Calculated properties

- SrMg4Al (P-6m2, no. 187): SevenNet-l3i5 (machine-learned potential) (remark: without LO-TO splitting) highest phonon wavenumber at q = 0 (without LO–TO splitting) 317 cm⁻¹
- HgSnCO (R3m, no. 160): r2SCAN (remark: without LO-TO splitting) highest phonon wavenumber at q = 0 (without LO–TO splitting) 600 cm⁻¹
- BaSr2TiCrO8 (R3m): PET-OMAD-S (machine-learned potential) (remark: without LO-TO splitting) highest phonon wavenumber at q = 0 (without LO–TO splitting) 955 cm⁻¹
- TiWO5 (Amm2): PET-OMAD-S (machine-learned potential) (remark: without LO-TO splitting) highest phonon wavenumber at q = 0 (without LO–TO splitting) 836 cm⁻¹
- Cd2HgS3 (I-4m2, no. 119), +2% biaxial strain parallel to (001): PET-OMat-S+D3(BJ) (machine-learned potential) (remark: without LO-TO splitting) highest phonon wavenumber at q = 0 (without LO–TO splitting) 270 cm⁻¹
- Ga6PN5 (P31m), +1% biaxial strain in the (0001) plane: PBEsol (remark: without LO-TO splitting) highest phonon wavenumber at q = 0 (without LO–TO splitting) 633 cm⁻¹
- tetragonal thallium indium ditelluride (I4/mcm, no. 140): SevenNet-l3i5 (machine-learned potential) (remark: without LO-TO splitting) highest phonon wavenumber at q = 0 (without LO–TO splitting) 163 cm⁻¹
- ordered HgSe0.75Te0.25 (P3m1, no. 156): LDA (remark: without LO-TO splitting) highest phonon wavenumber at q = 0 (without LO–TO splitting) 182 cm⁻¹
- marcasite-type iron diselenide, uniaxially strained by +3% along [001]: LDA (remark: doubtful; without LO-TO splitting) highest phonon wavenumber at q = 0 (without LO–TO splitting) 326 cm⁻¹
- MoTe2, sheet: PBEsol (remark: without LO-TO splitting) highest phonon wavenumber at q = 0 (without LO–TO splitting) 295 cm⁻¹
- TiSnS4, 2D sheet: r2SCAN (remark: without LO-TO splitting) highest phonon wavenumber at q = 0 (without LO–TO splitting) 375 cm⁻¹
- matlockite (PbFCl): AM05 (remark: without LO-TO splitting) highest phonon wavenumber at q = 0 (without LO–TO splitting) 284 cm⁻¹
- 4H-SiC (P63mc), at 5 GPa: PBEsol (remark: without LO-TO splitting) highest phonon wavenumber at q = 0 (without LO–TO splitting) 926 cm⁻¹; vs experimental value: SiC (3-layer polytype, F-43m) at ambient pressure: highest zone-centre phonon = 795 cm⁻¹ (Raman)
- Ni3Cu3Si2 (Pmm2, no. 25): PET-OMat-S (machine-learned potential) (remark: without LO-TO splitting) highest phonon wavenumber at q = 0 (without LO–TO splitting) 332 cm⁻¹
- InBAsP (Pmm2, no. 25): PBE (remark: without LO-TO splitting) highest phonon wavenumber at q = 0 (without LO–TO splitting) 595 cm⁻¹
- LaFeAl2O6 (I-42m, no. 121): PBEsol (remark: not the ground state; without LO-TO splitting) highest phonon wavenumber at q = 0 (without LO–TO splitting) 771 cm⁻¹
- BiSbSeTe2 (R3m, no. 160): PBE+D3(BJ) (remark: without LO-TO splitting) highest phonon wavenumber at q = 0 (without LO–TO splitting) 170 cm⁻¹
- ordered In2S2.5Se0.5 (C2, no. 5), uniaxially strained by -0.5% along [100]: LDA (remark: without LO-TO splitting) highest phonon wavenumber at q = 0 (without LO–TO splitting) 338 cm⁻¹
- Na2ZnGeO4 (Pmm2, no. 25): MACE-MPA-0 (machine-learned potential) (remark: without LO-TO splitting) highest phonon wavenumber at q = 0 (without LO–TO splitting) 574 cm⁻¹
- Co2HfSi2 (I4/mmm, no. 139): LDA (remark: without LO-TO splitting) highest phonon wavenumber at q = 0 (without LO–TO splitting) 549 cm⁻¹
- LiZn2 (P6/mmm): PBE+D3(BJ) (remark: without LO-TO splitting) highest phonon wavenumber at q = 0 (without LO–TO splitting) 323 cm⁻¹
- Si2C3 (I-4m2), +1.2% uniaxial strain along [001]: PBEsol (remark: without LO-TO splitting) highest phonon wavenumber at q = 0 (without LO–TO splitting) 1004 cm⁻¹
- Pt4S5Se3 (Cm): MACE-MPA-0 (machine-learned potential) (remark: without LO-TO splitting) highest phonon wavenumber at q = 0 (without LO–TO splitting) 325 cm⁻¹
- Zr4CAs4 (I4/mmm), -1.2% biaxial strain in the (001) plane: PBEsol (remark: without LO-TO splitting) highest phonon wavenumber at q = 0 (without LO–TO splitting) 404 cm⁻¹
- InGaPAs (R3m, no. 160), +1% equibiaxial strain in (0001), other strain components zero: GFN1-xTB (tight binding) (remark: without LO-TO splitting) highest phonon wavenumber at q = 0 (without LO–TO splitting) 313 cm⁻¹
- ordered Hg0.5Zn0.5Te (P-4m2, no. 115), +3% equibiaxial strain in (110), other strain components zero: Stillinger-Weber (force field) (remark: without LO-TO splitting) highest phonon wavenumber at q = 0 (without LO–TO splitting) 248 cm⁻¹
- ZrCd2 (I4/mmm, no. 139), -3% biaxial strain parallel to (001): PBE (remark: without LO-TO splitting) highest phonon wavenumber at q = 0 (without LO–TO splitting) 155 cm⁻¹
- CuGaPCl (R3m, no. 160), under uniaxial strain of +4.5% in the [0001] direction, other dimensions fixed: PET-MAD-S 1.6 (machine-learned potential) (remark: without LO-TO splitting) highest phonon wavenumber at q = 0 (without LO–TO splitting) 390 cm⁻¹
- gamma-InSe (R3m), -1% uniaxial strain along [0001]: PBE+D3(BJ) (remark: without LO-TO splitting) highest phonon wavenumber at q = 0 (without LO–TO splitting) 222 cm⁻¹; vs experimental value: unstrained InSe (γ (3R), R3m): highest zone-centre phonon = 225 cm⁻¹ (single crystal, A1 nonpolar mode, Raman scattering)
- OsSb2 (Pnnm): PET-MAD-S 1.6 (machine-learned potential) (remark: without LO-TO splitting) highest phonon wavenumber at q = 0 (without LO–TO splitting) 227 cm⁻¹
- hexagonal diamond silicon, uniaxially strained by +2.4% along [0001]: PET-OMAD-S (machine-learned potential) (remark: without LO-TO splitting) highest phonon wavenumber at q = 0 (without LO–TO splitting) 495 cm⁻¹; vs experimental value: unstrained Si (4-layer polytype, P63/mmc): highest zone-centre phonon = 516 cm⁻¹ (powder, Raman at room temperature)
- B2 lithium auride: CHGNet 0.3.0 (machine-learned potential) (remark: without LO-TO splitting) highest phonon wavenumber at q = 0 (without LO–TO splitting) 195 cm⁻¹